DFT results

* A15 V3Pt in Pm-3n, [001] axis strained uniaxially by +3%: MEAM (force field) V/N 14.1 Å3/atom [measured: unstrained V3Pt (Pm-3n): volume 13.89 Å³/atom (diffraction)]
* Zr2CN in R-3m, under biaxial strain of -1.5% in the (0001) plane: DFT-PBEsol V/N 12.0 Å3/atom
* Nb2CN in P4/nmm, -0.8% uniaxial strain along [001]: DFT-r2SCAN V/N 10.9 Å3/atom
* ordered Hg0.2Zn0.8S in R3m: Stillinger-Weber (force field) V/N 20.8 Å3/atom
* Sc3InAl2N6 in Cm: SevenNet-l3i5 (machine-learned potential) V/N 10.8 Å3/atom
* Na2NiF5 in C2/m: PBE+U V/N 12.8 Å3/atom
* HfAl in P-6m2, [1-100] axis strained uniaxially by +2%: DFT-PBE V/N 19.8 Å3/atom
* ZrSnTe4 in P-3m1: r²SCAN+D3(BJ) V/N 31.9 Å3/atom
* TiPbS2Se2 in P3m1, under biaxial strain of +0.75% in the (0001) plane: rev-vdW-DF2 V/N 23.4 Å3/atom
* ScNbGe4 in I422: DFT-PBEsol V/N 18.5 Å3/atom
* NbMoSe2Te2 in P-6m2: rev-vdW-DF2 V/N 23.3 Å3/atom
* Ba2SnTiO6 in Amm2: DFT-r2SCAN V/N 13.7 Å3/atom